crystal; symmetry; system; functional; V/N [A^3/atom]; measured
Sn5S2Se3; Immm; -; DFT-r2SCAN; 26.2; -
MgTe; R-3m; -; r2SCAN+D3(BJ); 32.8; MgTe (P63mc): volume = 33.00 Å³/atom (diffraction)
2H-SnS2; P-3m1; -0.8% uniaxial strain along [11-20]; PET-OMat-S+D3(BJ) (machine-learned potential); 22.5; -
TiNb5; Cmmm; at 2.5 GPa; SevenNet-l3i5 (machine-learned potential); 17.8; -
ordered In0.4Al0.6P0.2As0.8; I-4m2; at 2 GPa; PET-OMAD-S (machine-learned potential); 23.6; -
c-BP; -; -; BLYP; 12.1; volume = 11.77 Å³/atom (diffraction)
TiSb2Rh9; P-3m1; -; PET-OMAD-S (machine-learned potential); 14.5; -
Sn2PbSi; P-6m2; uniaxially strained by -3% along [0001]; HSEsol; 30.8; -